r2SCAN+rVV10 gives ScInSe₂ (No. 166) a net spin moment of 0.00 μB/atom. r²SCAN gives Sr3Sn2O7 (Cmc21) a G of 65 GPa and a modulus of elasticity of 169 GPa. DD-RSH-CAM with spin-orbit coupling predicts that Ba₂Sr(AsO₄)₂ (No. 166) has a computed bandgap of 8.28 eV. r2SCAN+rVV10 predicts that BaCuScTe₃ (No. 63) has a net spin moment of 0.00 μB/atom. r2SCAN+U gives YCrTeO₆ (No. 163) a largest atomic magnetic moment of 2.42 μ_B, a μ_0M of 0.00 T and an energy of the lowest non-ferromagnetic order relative to the ferromagnetic state of -5 meV per magnetic atom. HSE06 predicts that ordered PbBr₀.₅Cl₁.₅ (No. 12) has a computed bandgap of 3.92 eV. r2SCAN+rVV10 gives RbHgSbSe₃ (No. 14) a volumetric mass density of 5.76 g/cc, a decomposition energy (negative if stable) of 0 meV/atom and an E_coh of 2.69 eV per atom. r²SCAN gives SrGaN (No. 11) (without spin polarization) a formation energy of -0.72 eV per atom. r²SCAN predicts that Cu3AsS4 (Pmn21) has a formation energy of -0.28 eV per atom. Experiment gives it a formation enthalpy of -172.2 kJ/mol, or -0.2231 eV/atom (powder, 298 K, EMF). LDA gives the (310) surface plane of Y₈C₃O₂ (No. 12) an E_vac − E_F of 2.86 eV. r²SCAN predicts that the (201) surface plane of Ag₇Ga (No. 123) (slab: large) has a r2SCAN E_ad(H₂O) of -0.22 eV, a r2SCAN E_ad(NH₃) of -0.44 eV and a H₂O adsorption energy minus NH₃ adsorption energy with the r2SCAN meta-GGA functional of 0.215 eV. r²SCAN predicts that the (001) surface plane of Zr₈N₇ (No. 123) has an E_surf of 1.57 J/m². r²SCAN predicts that Sc₂Co₁₂P₇ (No. 174) has a formation energy of -0.73 eV per atom. r²SCAN gives Hg₁₁Cd₁₂CoO₂₄ (No. 12) a G of 13 GPa and a modulus of elasticity of 37 GPa. r2SCAN+U+rVV10 gives TiV₂O₆ (No. 8) a computed minimum direct band gap of 1.18 eV. r2SCAN+U gives Magnéli phase V₅O₉ (No. 2) a Li intercalation capacity of 66 mAh/g.